{"compound": "S4Ta", "space_group": "P4/mcc, #124", "method": "WC", "density of states within about 0.2 eV of the Fermi level [states/eV per atom]": 0.226}
{"compound": "β-bismuth monoiodide", "space_group": "C2/m, #12", "system": "+1.5% equibiaxial strain in (001)", "method": "revPBE+D3", "hole mass (harmonic mean over directions) [m_e]": 0.616, "energy relative to the unstrained cell [meV/atom]": 2.866, "mean in-plane stress, positive in tension [GPa]": 0.711}
{"compound": "Ge4Ni2PdRu", "space_group": "Pm, #6", "system": "+0.5% equibiaxial strain in (001)", "method": "BLYP", "density of states within about 0.2 eV of the Fermi level [states/eV per atom]": 0.531, "energy relative to the unstrained cell [meV/atom]": 0.435, "mean in-plane stress, positive in tension [GPa]": 0.779}
{"compound": "zeta-niobium pentoxide", "system": "+1.6% strain along the [010] axis, no transverse cell relaxation", "method": "DFT-PBE", "calculated smallest direct gap [eV]": 2.665, "measured": "unstrained Nb2O5 (orthorhombic, Pbam): band gap 3.5 eV"}
{"compound": "CoSb6Se2", "space_group": "P-62m", "method": "DFT-r2SCAN", "energy of formation [eV per atom]": 0.28}
{"compound": "Mg4SnSiO8", "space_group": "I-4", "method": "DFT-PBEsol", "volume [Å³ per atom]": 12.5}
{"compound": "Al2NbS8Ta", "space_group": "C2, #5", "system": "+3% equibiaxial strain in (001)", "method": "RPBE", "calculated band gap [eV]": 1.47}
{"compound": "Li2NbO6Ta", "space_group": "R3, #146", "system": "+2.25% equibiaxial strain in (11-20)", "method": "DFT-PBEsol", "lattice constant c [Å]": 14.10, "density [g/cm³]": 5.878, "mean distance to the nearest neighbour [Å]": 1.930, "shortest distance from Nb to its first shell of neighbours [Å]": 1.882, "longest distance from Nb to its first shell of neighbours [Å]": 2.164, "strain normal to the (11-20) plane [%]": -1.358}
{"compound": "Re4S3Se3Te2", "space_group": "P3m1, #156", "method": "DFT (LDA)", "remark": "doubtful: it includes the strain energy of another functional's geometry", "energy of formation [eV per atom]": -0.14}
{"compound": "Cs2Li2Se3Te", "space_group": "P3m1, #156", "system": "at p = 0.5 GPa", "method": "DFT-PBE", "remark": "doubtful", "mean electron mass [electron masses]": 0.54}
{"compound": "C2GeSi", "space_group": "P-4m2, #115", "system": "-2.25% equibiaxial strain in (001)", "method": "HSE06@PBE", "calculated smallest direct gap [eV]": 2.786}
{"compound": "tetragonal SRO", "space_group": "I4/mcm, #140", "system": "under uniaxial strain of +1.2% in the [100] direction", "method": "DFT-PBEsol", "volume [Å³ per atom]": 12.0, "measured": "unstrained SrRuO3 (Pnma): volume 12.08 Å³/atom (diffraction)"}
{"compound": "zinc metasilicate", "space_group": "C2/m, #12", "system": "under uniaxial strain of -1.5% in the [010] direction", "method": "PW91", "mean electron mass [electron masses]": 0.32}
{"compound": "AgCu5Sn2", "space_group": "Pm", "method": "DFT (LDA)", "density of states within about 0.4 eV of the Fermi level [states/eV per atom]": 0.255}
{"compound": "SSeZr", "system": "sheet", "method": "DFT-PBEsol", "remark": "without LO-TO splitting", "top optical phonon [cm⁻¹]": 320}
{"compound": "Nb2S3Se", "space_group": "Pm", "method": "PBE+D3(BJ)", "density of states within about 0.2 eV of the Fermi level [states/eV per atom]": 0.829}
{"compound": "Zr3N2O3", "space_group": "Cmc21", "system": "-1.5% biaxial strain in the (001) plane", "method": "DFT-PBE", "volume [Å³ per atom]": 14.3}
{"compound": "wurtzite cadmium oxide", "space_group": "P63mc, #186", "method": "DFT-r2SCAN", "remark": "doubtful: so small a gap may close between the k-points", "calculated band gap [eV]": 0.05, "measured": "CdO (Fm-3m): optical gap 2.5 eV (direct)"}
{"compound": "LaLi6P4Y", "space_group": "P2/m, #10", "method": "DFT-PBE", "hole mass (harmonic mean over directions) [m_e]": 0.427}
{"compound": "Ga5InN6", "space_group": "P3m1, #156", "method": "r²SCAN+rVV10", "volume [Å³ per atom]": 12.0}
{"compound": "fluorite-type lutetium dihydride", "method": "DFT-r2SCAN", "volume [Å³ per atom]": 10.4, "measured": "volume 10.62 Å³/atom (diffraction)"}
{"compound": "Ge2Pt6Si", "space_group": "P-62m, #189", "system": "under uniaxial strain of +2% in the [1-100] direction", "method": "DFT (LDA)", "density of states within about 0.2 eV of the Fermi level [states/eV per atom]": 0.207, "energy relative to the unstrained cell [meV/atom]": 1.834, "uniaxial stress, positive in tension [GPa]": 1.986}
{"compound": "InN2Sc", "space_group": "R-3m, #166", "method": "DFT-PBE", "bulk modulus [GPa]": 174}
{"compound": "BePbSSe", "space_group": "Pmm2, #25", "method": "DFT-r2SCAN", "volume [Å³ per atom]": 24.4}
{"compound": "Li4Nb3Mn3Te2O16", "space_group": "Cm", "system": "+2.4% uniaxial strain along [010], other dimensions held", "method": "DFT-r2SCAN", "remark": "not the ground state", "mean electron mass [electron masses]": 2.47}
{"compound": "InAl2P2As", "space_group": "P3m1", "system": "+2.25% shear strain between [1-100] and [11-20]", "method": "DFT-PBE", "mean distance to the nearest neighbour [Å]": 2.446, "shortest distance from In to its first shell of neighbours [Å]": 2.572, "longest distance from In to its first shell of neighbours [Å]": 2.579}
{"compound": "AuCoMn2", "space_group": "P4/mmm, #123", "method": "DFT-PBEsol", "remark": "not the ground state", "net moment [μB per atom]": 2.20}
{"compound": "Co3Fe2Mn2Pt7", "space_group": "P4mm, #99", "method": "DFT-PBEsol", "calculated band gap [eV]": 0.00}
{"compound": "AuMgP", "space_group": "Pnma, #62", "method": "DFT-r2SCAN", "calculated band gap [eV]": 0.00}
{"compound": "Al3As3Mn6Ta", "space_group": "P-6m2, #187", "system": "-1.2% equibiaxial strain in (0001)", "method": "MACE-MPA-0 (machine-learned potential)", "volume [Å³ per atom]": 13.8}
{"compound": "awaruite (FeNi3)", "method": "MACE-MPA-0 (machine-learned potential)", "bulk modulus [GPa]": 212}
{"compound": "NbMo2", "space_group": "Fmmm", "method": "DFT-PBE", "volume [Å³ per atom]": 16.4}